DFT results

r²SCAN gives the neutral point defect Br_I in a sheet of La₂C₂IBr (simulation box of 24 atoms) an E_vac − EF of 4.64 eV. GGA-PBE predicts that a (110)-oriented surface of B2 CoAl (10.0 Å slab) has an E_vac − EF of 5.02 eV. GGA-PBE predicts that the (100) surface of CaAg2P2 (space group I4/mmm) (6.3 Å film) has an E_vac − EF of 3.86 eV. GGA-PBE gives a (010)-oriented surface of orthorhombic TiW₅ (space group Cmmm, orthorhombic) (13.5 Å slab) an E_vac − EF of 4.84 eV. GGA-PBEsol predicts that a (112̄0)-oriented surface of hexagonal AgCd (space group P6̄m2, hexagonal) (6.0 Å slab) has an E_vac − EF of 4.20 eV. GGA-PBEsol gives a (101)-oriented surface of tetragonal PtGe₄ (space group P4/nbm, tetragonal) (3.8 Å slab) an E_vac − EF of 4.40 eV. When C (graphene, P63/mmc) is measured, the work function is 4.31 eV (monolayer, film, 300 K, scanning Kelvin probe microscopy with gold-calibrated tip). HSE predicts that a two-dimensional structure of graphite (C) (space group P6₃/mmc, hexagonal) (layer count 2) (remark: doubtful) has an E_vac − EF of 4.34 eV. GGA-PBEsol gives a (001)-oriented surface of monoclinic ordered RuGe₀.₅Si₀.₅ (space group P2₁, monoclinic) (14.3 Å slab) an E_vac − EF of 4.63 eV. optB88-vdW predicts that a two-dimensional structure of monoclinic NbWSe₄ (space group Cm, monoclinic) (layer count 2) has an E_vac − EF of 5.76 eV. r²SCAN+SOC predicts that a film, in (001) orientation, of NiSi (t ≈ 8 Å, outermost Ni atoms replaced with Pd) has an E_vac − EF of 4.66 eV. PW91 gives a film, in (110) orientation, of InP (t ≈ 10 Å, outermost In atoms replaced with Ga) an E_vac − EF of 5.04 eV. optB88-vdW predicts that a film, in (0001) orientation, of Fe₃Sn (t ≈ 8 Å, outermost Sn atoms replaced with Ge) has an E_vac − EF of 4.52 eV. r²SCAN+SOC gives a (010)-oriented surface of orthorhombic HfZrTiN₃ (space group Imm2, orthorhombic) (8.9 Å slab) an E_vac − EF of 2.15 eV. Experimentally, Pd (Fm-3m) has a work function of 5.12 eV (given as minus the chemical potential of the bulk metal). GGA-PBEsol gives a (001)-oriented surface of fcc Pd (5.8 Å slab) an E_vac − EF of 5.25 eV. GGA-PBEsol gives a (100)-oriented surface of tetragonal ordered Si₁.₅Ge₀.₅C (space group I4̄m2, tetragonal) (6.5 Å slab) an E_vac − EF of 4.54 eV. vdW-DF2 predicts that a film, in (111) orientation, of Mo (t ≈ 8 Å, outermost Mo atoms replaced with Fe) has an E_vac − EF of 4.19 eV. revPBE gives a (101̄0)-oriented surface of rhombohedral PdAu (space group R3̄m, rhombohedral) (4.1 Å slab) an E_vac − EF of 5.16 eV. TPSS gives a (101̄0)-oriented surface of alpha-Na₂MgPb (17.8 Å slab) an E_vac − EF of 3.31 eV. GGA-PBEsol gives the (110) surface of half-Heusler YAuSn (space group F-43m) (11.7 Å film) an E_vac − EF of 3.97 eV. r²SCAN gives a (111)-oriented surface of cubic SrBi₃ (space group Pm3̄m, cubic) (14.4 Å slab) an E_vac − EF of 3.62 eV. optB88-vdW gives a (101̄0)-oriented surface of L11 NiCu (5.7 Å slab) an E_vac − EF of 4.89 eV. r²SCAN gives a (100)-oriented surface of tetragonal Rb₂PdAgF₆ (space group I4/mmm, tetragonal) (9.2 Å slab) an E_vac − EF of 5.38 eV. LDA gives a (100)-oriented surface of epsilon-Cu₃Sn (space group Pmmn, orthorhombic) (6.4 Å slab) an E_vac − EF of 4.89 eV. When the (111) surface of Nb (Im-3m) is measured, the work function is 4.36 eV (bcc, single crystal, (111) face). r²SCAN predicts that a (111)-oriented surface of bcc Nb (13.2 Å slab) has an E_vac − EF of 3.79 eV.